hexagonal Ni7W in P-6m2; MACE-MPA-0 (machine-learned potential); C44 71.06 GPa; Poisson's ratio (Hill) 0.327; polycrystalline longitudinal sound velocity 5.633 km/s; S-wave velocity of the polycrystalline material 2.858 km/s; Debye temperature derived from elastic moduli 423.1 K
Fe2Al3Ga in Fd-3m; BEEF-vdW; N(E) within ~0.4 eV of E_F 0.726 states/eV per atom
tetragonal Zn3Hg2Te5 in I-4m2, +3% biaxial strain in (001), no Poisson relaxation; r2SCAN; E_strained − E_unstrained 15.75 meV per atom; mean in-plane stress σ_∥ (positive = tensile) 2.570 GPa
W5Co2Ni5 in C2/m; optPBE-vdW (remark: doubtful: it includes the strain energy of another functional's geometry); E_form 0.1 eV per atom
hexagonal Fe2ZrSb in P6_3/mmc; r2SCAN (remark: not the ground state); C13 57.00 GPa; C33 223.3 GPa; C44 46.78 GPa; largest on-site spin moment 2.563 μB; Poisson's ratio (Hill) 0.345; polycrystalline longitudinal sound velocity 4.635 km/s
monoclinic C4HN5 in P2_1/c; r2SCAN+D3(BJ); distance from carbon to the closest atom in its first coordination shell 1.154 angstrom; maximum first-shell C–neighbour separation r_max 1.413 angstrom
ilmenite-type ZnSnO3 in R-3, +1.5% shear strain between [11-20] and [0001]; PBEsol; photon energy at which the absorption coefficient reaches 10 μm⁻¹ 3.264 eV; 589 nm reflectivity 16.53 %; real part of the complex refractive index at 589 nm 2.366; 589 nm extinction coefficient 0.095; real part of the complex refractive index at 193 nm 2.282; 193 nm extinction coefficient 0.646
cubic PmPo in Fm-3m; PBEsol (remark: without LO-TO splitting); highest Γ-point phonon frequency 132 cm-1
triclinic Pt13Pd2 in P-1; PET-OMat-S (machine-learned potential); Voigt–Reuss–Hill shear modulus 40.64 GPa; VRH Young's modulus 115.3 GPa; Poisson's ratio (Hill) 0.419; polycrystalline longitudinal sound velocity 3.857 km/s; S-wave velocity of the polycrystalline material 1.442 km/s; Debye temperature derived from elastic moduli 195.1 K
tetragonal Ni4FeMn3 in P4/mmm; PET-OMat-S (machine-learned potential) (remark: without LO-TO splitting); highest Γ-point phonon frequency 256 cm-1
Sn2GeS6 in P-3m1; HSE06; theoretical bandgap 1.6 eV
monoclinic tantalum trisulphide (TaS3) in P2_1/m; r2SCAN+D3(BJ); atomic volume 18 Å³ per atom; vs experiment: TaS3 (C2/m): volume = 19.46 Å³/atom (293 K, diffraction)
alpha-ditantalum carbide in P-3m1; PBEsol; C13 150.6 GPa; C33 521.4 GPa; C44 135.2 GPa; Poisson's ratio (Hill) 0.270; polycrystalline longitudinal sound velocity 5.559 km/s; S-wave velocity of the polycrystalline material 3.122 km/s
Ru3PtNiAl5 in P4mm; r2SCAN; N(E) within ~0.2 eV of E_F 0.380 states/eV per atom
orthorhombic ZnSr3O4 in Amm2; rigid-ion Morse (force field) (remark: without LO-TO splitting); highest Γ-point phonon frequency 543 cm-1
tetragonal Sn3GaMg4Ba2 in P-4m2; r2SCAN+rVV10; N(E) within ~0.2 eV of E_F 0.359 states/eV per atom